Simulation summary

When CsGaS2-mC16 [C2/c] (-0.5% uniaxial strain along [010]) is calculated with PET-OMat-S (machine-learned potential), the atomic volume is 33 A^3/atom. Experimentally, unstrained CsGaS2 (C2/c) has a volume of 30.83 Å³/atom (diffraction).

When hexagonal HgZnSe2 [P63mc, hexagonal] is calculated with r2SCAN+SOC, the atomic volume is 26 A^3/atom.

We ran SevenNet-0 (machine-learned potential) on rhombohedral Sc2In2Al3N7 [R3m, rhombohedral] (-3% (0001) biaxial strain) and found that its atomic volume is 10 A^3/atom.

When GeTi3C3Sn [Pmmm] is calculated with PBEsol, the atomic volume is 13 A^3/atom.

When Pt2Ni2SiGe3 [Pm] (+1.5% biaxial strain in the (010) plane) is calculated with PBEsol, the atomic volume is 15 A^3/atom.

We ran PBE+D3(BJ) on tetragonal RbNaHI [P4mm, tetragonal] (uniaxial strain ∥ [001]: +2%) and found that its atomic volume is 33 A^3/atom.

We ran PBEsol on rhombohedral Fe2NF [R3m, rhombohedral] and found that its atomic volume is 11 A^3/atom.

We ran PET-MAD-S 1.6 (machine-learned potential) on rhombohedral Cu2SnWO6 [R-3, rhombohedral] and found that its atomic volume is 11 A^3/atom.

When monoclinic Au3In2Bi [C2/m, monoclinic] is calculated with PBE, the atomic volume is 24 A^3/atom.

When FeCoPt [C2/m] (+1% biaxial strain in the (100) plane) is calculated with PBEsol, the atomic volume is 13 A^3/atom.

When monoclinic WReTe4 [Pm, monoclinic] is calculated with PBE+D3(BJ), the atomic volume is 25 A^3/atom.

We ran rVV10 on trigonal TiC [P3m1, trigonal] and found that its atomic volume is 11 A^3/atom. Experimentally, TiC (Fm-3m) has a volume of 10.13 Å³/atom (diffraction).

We ran r2SCAN on CsCl-type RuSi [Pm-3m] and found that its atomic volume is 12 A^3/atom.

We ran LDA on orthorhombic SiGe [Pmm2, orthorhombic] (+1.5% (001) biaxial strain) and found that its atomic volume is 21 A^3/atom.

When hexagonal Ni3InBi [P-6m2, hexagonal] is calculated with LDA, the atomic volume is 16 A^3/atom.

When rhombohedral K4HgCS [R3m, rhombohedral] is calculated with PBEsol, the atomic volume is 30 A^3/atom.

We ran r2SCAN+D3(BJ) on trigonal PbZrBr6 [P312, trigonal] and found that its atomic volume is 35 A^3/atom.

We ran PBEsol on monoclinic Ga3AlAs3P [Pm, monoclinic] and found that its atomic volume is 22 A^3/atom.

When rutile VO2 [P42/mnm, tetragonal] (AFM, alternating (110) planes) is calculated with PBE, the atomic volume is 10 A^3/atom. Experiment gives VO2 (P42/mnm) a volume of 9.77 Å³/atom (diffraction).

When hexagonal Cu3Sn [P63/mmc, hexagonal] is calculated with PBEsol, the atomic volume is 14 A^3/atom. When Cu3Sn (Cmcm) is measured, the volume is 14.29 Å³/atom (293 K, diffraction).

When tetragonal MnFeAs [P4/nmm, tetragonal] (uniaxial strain ∥ [110]: +3%) is calculated with PET-OMat-S (machine-learned potential), the atomic volume is 14 A^3/atom. In the lab, unstrained MnFeAs (P4/nmm) shows a volume of 14.00 Å³/atom (diffraction).

We ran PET-OMat-S+D3(BJ) (machine-learned potential) on hexagonal Zr3Si3N8 [P-6, hexagonal] and found that its atomic volume is 13 A^3/atom.

We ran LDA on orthorhombic Cd3HgSe2Te2 [Pmm2, orthorhombic] (-2% (001) biaxial strain) and found that its atomic volume is 30 A^3/atom.

We ran MACE-MPA-0 (machine-learned potential) on trigonal Ge3Si [P3m1, trigonal] and found that its atomic volume is 23 A^3/atom.